First-principles data

crystal	symmetry	case	functional	remark	result	experiment
tetragonal TaNbCN	P4/mmm	-	PET-MAD-S 1.6 (machine-learned potential)	-	formation energy -0.90 eV per atom	-
tetragonal CsRbMgSe₂	P4̄m2	-	GGA-PBEsol	-	elastic Debye temperature 162.1 K	-
tetragonal ordered Cs₀.₅Rb₀.₅F	P4/mmm	-	HSE06@PBE	-	computed smallest direct gap 7.145 eV	-
MnZnS2	P-3m1	-	GGA-PBEsol	not the ground state	volume 16.2 Å³ per atom	-
tetragonal TaMoC₂	P4/mmm	-	PET-MAD-S 1.6 (machine-learned potential)	-	volume 10.7 Å³ per atom	-
rhombohedral ScBi₂GaO₆	R3	-	PET-OMat-S (machine-learned potential)	-	shear modulus (Hill average) 43.54 GPa; Young's modulus (Hill average) 114.3 GPa; elastic constant C11 205.4 GPa; elastic constant C12 107.9 GPa; elastic constant C13 46.08 GPa; elastic constant C33 141.2 GPa	-
defect chalcopyrite CdGa2S4	I-4	-	GGA-PBE	-	formation energy -0.68 eV per atom	-
NaRb3H4	Pmmm	-	DFT-LDA	-	mean electron effective mass 0.45 electron masses	-
orthorhombic ordered SrTi₀.₅Hf₀.₅O₃	Amm2	+1% (001) biaxial strain	PET-OMAD-S+D3(BJ) (machine-learned potential)	-	energy relative to the unstrained cell 2.481 meV/atom; mean in-plane stress, positive in tension 3.111 GPa	-
monoclinic ordered Sb₂S₁.₅Te₁.₅	C2/m	-	SevenNet-0+D3(BJ) (machine-learned potential)	-	shear modulus (Hill average) 10.99 GPa; Young's modulus (Hill average) 29.73 GPa	-
orthorhombic Na₂NiO₂	Immm	-	GGA-PBE	-	volume 12.7 Å³ per atom	Na2NiO2 (Cmc21): volume = 11.84 Å³/atom (diffraction)
rhombohedral ordered BiSbSe₀.₅Te₂.₅	R3m	-	PBE+D3(BJ)	-	formation energy -0.21 eV per atom	-
hexagonal GdCu₃P₃	P6₃/mmc	-	PBE+U	-	net magnetic moment 0.00 μB per atom	-
trigonal indium orthophosphate (InPO₄)	P3₁21	-	GGA-PBEsol	-	volume 14.1 Å³ per atom	InPO4 (Cmcm): volume = 11.75 Å³/atom (diffraction)
titanium(IV) oxide-II	Pbcn	-	r2SCAN+rVV10	-	hole mass (harmonic mean over directions) 1.074 m_e	TiO2 (anatase, I41/amd): hole mass = 0.8 m_e (298 K)
monoclinic PdCrO₂	C2/m	-	DFT-LDA	-	net magnetic moment 0.00 μB per atom	-
Sn3S4Se2	-	sheet, +1.5% biaxial strain in its plane	HSE06@PBE	-	computed band gap 1.83 eV	-
tetragonal lutetium orthotantalate (LuTaO₄)	P4̄m2	-	GGA-PBEsol	doubtful	mean electron effective mass 0.67 electron masses	-
MgGa2GeN4	I-4	+1.5% biaxial strain in the (001) plane	PET-OMat-S (machine-learned potential)	-	energy relative to the unstrained cell 3.878 meV/atom; mean in-plane stress, positive in tension 3.394 GPa	-
trigonal hafnium(IV) telluride (HfTe₂)	P3̄m1	-1.5% uniaxial strain parallel to [11̄00]	r2SCAN+rVV10	-	density of states within about 0.2 eV of the Fermi level 0.170 states/eV per atom; mean Fermi velocity 4.095 10⁵ m/s; energy relative to the unstrained cell 1.684 meV/atom; uniaxial stress, positive in tension -1.191 GPa	-
tetragonal SrPbTi₂O₆	P4/mmm	+1.5% (001) biaxial strain, out-of-plane dimension fixed	r²SCAN	-	computed smallest direct gap 2.349 eV	-
Cd3SbAs	Cmme	at 4.5 GPa	GGA-PBEsol	-	longest distance from Cd to its first shell of neighbours 3.674 Å; change in volume -10.46 %	-
wurtzite InSb	P63mc	+3.6% uniaxial strain along [11-20]	GGA-PBE	-	lowest optical phonon at the zone centre (negative if imaginary) 29.05 cm⁻¹	-
delafossite PdCoO₂	R3̄m	-	DFT-LDA	-	mean Fermi velocity 5.049 10⁵ m/s	-
InGa2AlTe4	P3m1	-	PET-OMat-S+D3(BJ) (machine-learned potential)	-	bulk modulus 27 GPa	-
rhombohedral magnesium germanium nitride (MgGeN₂)	R3̄m	-	GGA-PBEsol	-	elastic constant C13 54.90 GPa; elastic constant C33 435.5 GPa; elastic constant C44 131.4 GPa; Poisson's ratio (Hill average) 0.194; longitudinal speed of sound in a polycrystal 8.570 km/s; transverse speed of sound in a polycrystal 5.278 km/s	-
tetragonal ZrFeBC	P4mm	-	GGA-PBEsol	-	density 6.679 g/cm³; mean distance to the nearest neighbour 1.844 Å; lattice constant a 3.365 Å; lattice constant c 7.460 Å; mean distance from the Zr site to its first shell of neighbours 2.558 Å	-
orthorhombic ordered Hf₀.₅Ti₀.₅WO₄	Cmm2	-0.75% (001) biaxial strain	r²SCAN	-	density of states within about 0.4 eV of the Fermi level 0.426 states/eV per atom	-
PtCuSn2	P-3m1	-	PET-OMat-S (machine-learned potential)	-	lowest optical phonon at the zone centre (negative if imaginary) 94.41 cm⁻¹	-
monoclinic Pt₄Zn₃Ga₃	P2/m	+2.4% (001) biaxial strain	PET-OMAD-S (machine-learned potential)	-	volume 16.3 Å³ per atom	-
Cs2Pb2Cl3Br3	Cm	+0.8% biaxial strain in the (100) plane	GGA-PBEsol	-	mean electron effective mass 0.26 electron masses	-
rhombohedral Tl₃AsS₃	R3m	under +4.5% shear between [0001] and [112̄0]	WC	-	hole mass (harmonic mean over directions) 0.346 m_e	-